DFT results

- CuMgFeTiO5 [P21]: r2SCAN+U modulus of rigidity 41 GPa, E-modulus 113 GPa
- TiNbMn₂Ge₂ [P6̄2m, No. 189]: DFT-r2SCAN modulus of rigidity 81 GPa, E-modulus 201 GPa
- LiCuO₂ [C2/m, No. 12]: r2SCAN+U+rVV10 modulus of rigidity 53 GPa, E-modulus 134 GPa
- Nb₃Ga₂ [P4/mbm, No. 127]: DFT-r2SCAN modulus of rigidity 107 GPa, E-modulus 268 GPa
- Cs₄(CN)I₃ [R3m, No. 160]: DFT-r2SCAN modulus of rigidity 4 GPa, E-modulus 10 GPa
- Mo₃CrFe₆Ge₂ [P3m1, No. 156]: DFT-r2SCAN modulus of rigidity 108 GPa, E-modulus 273 GPa
- R-phase BiFeO₃: r2SCAN+U+rVV10 modulus of rigidity 50 GPa, E-modulus 132 GPa
- LuScRuAu [P4/nmm]: DFT-PBEsol modulus of rigidity 46 GPa, E-modulus 123 GPa
- ZrN [P6₃/mmc, No. 194]: DFT-r2SCAN modulus of rigidity 174.5 GPa, E-modulus 427 GPa [observed: ZrN (NaCl type, Fm-3m): shear modulus 159 GPa; ZrN (fcc, Fm-3m): Young's modulus 510 GPa]
- Be₂SiSe₄ [I4̄, No. 82]: r2SCAN+rVV10 modulus of rigidity 44 GPa, E-modulus 106 GPa
- MnAl6 [Cmcm]: DFT-r2SCAN modulus of rigidity 69 GPa, E-modulus 165 GPa
- Li₂AuF₆ [P4₂/mnm, No. 136]: DFT-r2SCAN modulus of rigidity 17 GPa, E-modulus 46 GPa
- CoPd3Se [P21]: DFT-r2SCAN modulus of rigidity 30 GPa, E-modulus 83 GPa
- Na-ordered P2-NaCo2O4 [Pmmn]: r2SCAN+U modulus of rigidity 51 GPa, E-modulus 131 GPa
- ordered FeGe₀.₇₅Si₀.₂₅ [R3, No. 146]: DFT-r2SCAN modulus of rigidity 91 GPa, E-modulus 223 GPa
- bunsenite (NiO): r2SCAN+U modulus of rigidity 108 GPa, E-modulus 277 GPa [observed: shear modulus 90.8 GPa (at 298 K, from the elastic constants), Young's modulus 220 GPa (298 K, fully dense)]